Calculated properties

r2SCAN gives Hf2Sn2Te3SSe4 (space group P1) a heat of formation of -0.63 eV atom⁻¹.
PBEsol predicts that Mg2TiGeO6 (space group R3) has an average high-frequency dielectric constant of 4.295, a n∞ (orientational average) of 2.072 and a signed birefringence (nε − nω) of -0.219.
LDA predicts that a sheet of 1T-TiSe2 (space group P-3m1) (4 layers) has a WF of 5.63 eV.
r2SCAN+D4 gives a neutral sodium interstitial (Na(i)) in disodium sulfate-V (42-atom simulation cell, with respect to the elemental phases) an energy of formation of 3.40 eV.
PBE predicts that a titanium dopant on a scandium site (TiSc) in scandium monosulphide (space group R-3m) (doped with 12.5% titanium and biaxially strained by +3% in the (111) plane) has a unit cell dimension a of 3.803 Å, a c of 8.687 Å, an average of the 6 shortest interatomic distances from the doping site of 2.619 Å and a relative change in volume per atom of -0.738 %.
PBEsol gives Ag substituting for Cd in Cd2Al5 (space group I4/mmm) (1 in 10) a unit cell dimension a of 2.916 Å, a c of 29.22 Å, an average of the 12 shortest interatomic distances from the doping site of 2.930 Å and a relative change in volume per atom of -0.991 %.
As measured, CaF2 (Fm-3m) has a surface energy of 0.45 J/m² (298 K). PBEsol gives the (010) facet of calcium difluoride (space group Pmc2_1) (slab thickness = 12.5 Å) a surface formation energy of 0.75 J m⁻².
PET-OMAD-S (machine-learned potential) predicts that the (110) surface of GeAlAsSe (space group P4/mmm) (8.2 Å film) has a surface formation energy of 0.38 J m⁻².
PBE predicts that ordered TaAs0.75P0.25 (space group C2) has a mean atomic volume of 17.2 Å³/atom.
PBE+D3(BJ) gives the (010) facet of B5N2P3 (space group Imm2) (slab thickness = 14.8 Å) a WF of 5.15 eV.
MACE-MPA-0+D3(BJ) (machine-learned potential) gives neutral interstitial hydrogen (H(i)) in bismuth ruthenium oxide (space group I4_1/amd) (44-atom simulation cell, with respect to the elemental phases) an energy of formation of -0.13 eV.
PBEsol predicts that HfFeSi (space group Pnma) has a mean atomic volume of 14.1 Å³/atom.
In the lab, NaSnP (P63mc) shows an optical gap of 0.95 eV (from a Tauc plot for an indirect gap, at an unstated temperature, by diffuse reflectance). HSE06 predicts that NaSnP (space group P6_3mc) has a calculated max. energy gap near EF of 1.101 eV and a calculated highest occupied to lowest unoccupied eigenvalue gap of 1.101 eV.
PBE gives BaAgCuO2 (space group C2/c) a harmonic mean of the directional hole effective masses of 0.906 m₀, a G_Hill of 18.74 GPa, a polycrystalline Young's modulus (Hill) of 50.88 GPa, a νH of 0.357, a longitudinal wave speed cL in a polycrystal of 3.676 km/s and a polycrystalline shear wave velocity of 1.731 km/s.
PBE gives a neutral Cu interstitial in Cd2SnGeO6 (space group R3) (40-atom cell, from the pure elements) an energy of formation of 2.18 eV.
HSE06 gives a neutral zirconium monovacancy (VZr) in a sheet of zirconium disulphide (36-atom simulation cell, biaxially strained in-plane by -0.75%) (remark: doubtful) a WF of 6.68 eV.
r2SCAN predicts that Li2TaSbO6 (space group R-3) has a calculated energy band gap of 3.78 eV.
SevenNet-0+D3(BJ) (machine-learned potential) predicts that neutral interstitial fluorine (F(i)) in spinel zinc aluminum sulfide (28-atom simulation cell, with respect to the elemental phases) has an energy of formation of -1.23 eV.
PBEsol gives a neutral phosphorus-on-carbon antisite (PC) in Nb2CP MAX phase (32-site supercell) a density of states within about 0.4 eV of the Fermi energy of 0.362 states/eV per atom.
PBEsol gives Hf2V2CN3 (space group C2/m) (remark: without LO-TO splitting) a highest Γ-point phonon frequency of 734 cm-1.
PBE+D3(BJ) gives a neutral tellurium-on-sulfur antisite (TeS) (next to 3 Sn) in TiSnS2Te2 (space group P3m1) (24-site supercell) (remark: doubtful) a density of states within about 0.4 eV of the Fermi energy of 0.540 states/eV per atom.
r2SCAN+D3(BJ) gives a sheet of Ga2TeSe (space group P-3m1) (3 layers) (remark: doubtful) an electron affinity of 3.86 eV.
Experimentally, bulk LiTaO3 (R3c) has a smallest direct gap of 4.9 eV (298 K). PBE predicts that the (11-20) facet of ferroelectric lithium metatantalate (space group R3c) (slab thickness = 10.3 Å) has a calculated direct band gap of 3.483 eV.
When bulk ZrO2 (monoclinic, P21/c) is measured, the smallest direct gap is 5.3 eV (electron energy loss spectroscopy). LDA gives the (010) facet of baddeleyite (zirconium(IV) oxide) (slab thickness = 5.2 Å) a calculated direct band gap of 2.191 eV.
HSE06@PBE predicts that SiGe (space group P3m1) has a calculated direct band gap of 1.416 eV.
As measured, Ni (P63/mmc) has a = 2.5, c = 4.09 Å (α, hcp). PBE gives hcp nickel (space group P6_3/mmc) a unit cell dimension a of 2.483 Å and a c of 4.085 Å.
HSE06@PBE predicts that a (0001) film of SiO2 (about 9 Å thick) has a calculated direct band gap of 5.697 eV.
AM05 predicts that a phosphorus dopant on a nitrogen site (PN) in δ-titanium(III) nitride (site fraction 1/16) has a density of states within about 0.4 eV of the Fermi energy of 0.425 states/eV per atom.
HSE06@PBE predicts that CdI2-type magnesium diiodide has a calculated direct band gap of 4.699 eV.
HSE06 predicts that Sb4AsTe4Br (space group Cm) (remark: doubtful: the step to a band edge, which was taken from another method's bands, may not hold here) has a calculated energy band gap of 0.35 eV.
When bulk CuI (F-43m) is measured, the band gap is 2.95 eV. PBEsol+D3(BJ) gives a freestanding sheet of anti-litharge copper monoiodide (5L) a calculated direct band gap of 1.544 eV.
LDA predicts that a slab model of the (11-20) surface of tantalum(III) nitride (t ≈ 7 Å, outermost Ta atoms replaced with W) has a density of states within about 0.2 eV of the Fermi energy of 0.477 states/eV per atom.